RS-DDH gives SnGeSi2O8 (space group P2/m) a calculated band gap of 5.28 eV.
DFT-LDA predicts that Ag$_{2}$HfCl$_{6}$ (space group P$\bar{3}$1m) (remark: doubtful) has a hole mass (harmonic mean over directions) of 1.319 m_e.
DFT (r2SCAN) gives SrAl$_{2}$Sb$_{2}$ (space group R$\bar{3}$m) a calculated smallest direct gap of 0.809 eV.
HSE12s gives SrCoSi (space group P4/nmm) a calculated band gap of 0.00 eV.
DFT (PBEsol) predicts that LiGeP (space group R3m) (remark: doubtful) has a hole mass (harmonic mean over directions) of 0.269 m_e.
DFT (PBEsol) predicts that alpha-GaN (+2% biaxial strain in the (10-10) plane) has a lowest optical phonon at the zone centre (negative if imaginary) of 135.4 cm⁻¹, a mean electronic relative permittivity of 6.065 and a long-wavelength refractive index (mean over directions) of 2.463. When unstrained GaN (hexagonal, P63mc) is measured, the electronic permittivity is 5.35 (298 K). When unstrained GaN (wurtzite, P63mc) is measured, the refractive index is 2.35 (at 1000 nm).
DFT-LDA predicts that ZrRuZnIn (space group F$\bar{4}$3m) (on the lattice of ZrCoZnIn) has a density of states within about 0.2 eV of the Fermi level of 0.802 states/eV per atom and a mean Fermi velocity of 3.241 10⁵ m/s.
r2SCAN+rVV10 gives VIr2Rh (space group P4/mmm) a density of states within about 0.4 eV of the Fermi level of 0.593 states/eV per atom.
DFT (r2SCAN) predicts that Hf$_{2}$V$_{3}$Cu (space group R$\bar{3}$m) has a calculated band gap of 0.00 eV.
DFT (r2SCAN) predicts that Sr$_{2}$Rh$_{3}$Al (space group R$\bar{3}$m) has an energy of formation of -0.49 eV/atom.
vdW-DF-cx predicts that ordered Mg$_{0.75}$Zn$_{0.25}$O (space group P4/nmm) (-0.75% biaxial strain in the (001) plane) has a volume of 9.6 Å³/atom.
hybrid DFT (HSE06) predicts that CdAs$_{2}$PbO$_{6}$ (space group R3) has a calculated band gap of 2.14 eV.
DFT (PBEsol) gives Cr$_{4}$N (space group Cmmm) (at 5 GPa) a lowest optical phonon at the zone centre (negative if imaginary) of 64.88 cm⁻¹.
hybrid DFT (HSE06) predicts that PtGeSi (space group Imm2) has a calculated band gap of 0.00 eV.
hybrid DFT (HSE06) gives Sr$_{2}$CrO$_{2}$Cl$_{2}$ (space group I4/mmm) (remark: not the ground state; doubtful) a mean electron mass of 0.55 m_e.
DFT (r2SCAN) predicts that CsRb$_{2}$InCl$_{6}$ (space group R3) has an energy of formation of -1.94 eV/atom.
WC gives NiAs-type PtSn (space group P6$_{3}$/mmc) (+1.6% biaxial strain in the (11-20) plane) a calculated band gap of 0.00 eV. When unstrained PtSn (B8_1, P63/mmc) is measured, the band gap is 0 eV (a metal, no gap).
HISS gives In5PAs4 (space group R3m) a calculated smallest direct gap of 0.834 eV.
HSE06+D3(BJ) predicts that ZrSe$_{2}$ (space group R$\bar{3}$m) has a volume of 24.0 Å³/atom.
r2SCAN+D3(BJ) gives CaN$_{2}$ (space group I4/mmm) a density of states within about 0.2 eV of the Fermi level of 0.422 states/eV per atom, a mean Fermi velocity of 5.712 10⁵ m/s, a Drude plasma energy (mean over directions) of 5.621 eV, a Drude plasma energy (in the basal plane) of 4.662 eV, a Drude plasma energy (along c) of 7.165 eV and a resistivity times mean free path, ρλ (mean over directions) of 9.876 10⁻¹⁶ Ω m².
DFT (PBEsol) predicts that ordered AlP$_{0.8}$Sb$_{0.2}$ (space group Cm) has a hole mass (harmonic mean over directions) of 0.339 m_e, a shear modulus (Hill average) of 41.38 GPa, a Young's modulus (Hill average) of 105.5 GPa, a Poisson's ratio (Hill average) of 0.275 and a Vickers hardness (empirical estimate) of 6.248 GPa.
HISS+SOC gives Lu$_{2}$SSeH$_{2}$ (space group P$\bar{3}$m1) a calculated smallest direct gap of 3.183 eV.
OFR2 predicts that BaSrBi$_{2}$O$_{2}$S$_{3}$ (space group Cm) (remark: doubtful) has a hole mass (harmonic mean over directions) of 0.734 m_e.
BEEF-vdW predicts that fluorite CdF$_{2}$ has a volume of 14.1 Å³/atom. In the lab, it shows a volume of 13.03 Å³/atom (diffraction).
DFT (r2SCAN) gives MnRh (space group Pmma) (remark: not the ground state; doubtful; without LO-TO splitting) a top optical phonon of 269 cm-1.
DFT (PBEsol) predicts that wurtzite ZnSe (space group P63mc) (-1% biaxial strain in the (11-20) plane) has an energy relative to the unstrained cell of 1.768 meV/atom and a mean in-plane stress, positive in tension of -1.159 GPa.
DFT (PBEsol) gives Li$_{2}$YRhO$_{4}$ (space group P2/m) (on the lattice of Li2ScRhO4) (remark: without LO-TO splitting) a top optical phonon of 588 cm-1.
DFT (PBEsol) gives TiFeO$_{3}$ (space group Amm2) a lowest optical phonon at the zone centre (negative if imaginary) of 101.0 cm⁻¹.
DFT (PBEsol) predicts that Ba$_{2}$AlBiO$_{6}$ (space group Fm$\bar{3}$m) (remark: doubtful: the gap is so narrow that the bands may be crossed or inverted) has a calculated smallest direct gap of 0.097 eV.
SG4 gives Ga$_{3}$AlP$_{2}$As$_{2}$ (space group R3m) a calculated smallest direct gap of 1.119 eV.
r2SCAN+D3(BJ) gives CdO (space group Pnma) (on the lattice of HgO) a highest zone-centre vibration of the computed cell of 565.8 cm⁻¹.
hybrid DFT (HSE06) gives Sr4PbTeSe4 (space group I4/m) a calculated band gap of 2.33 eV.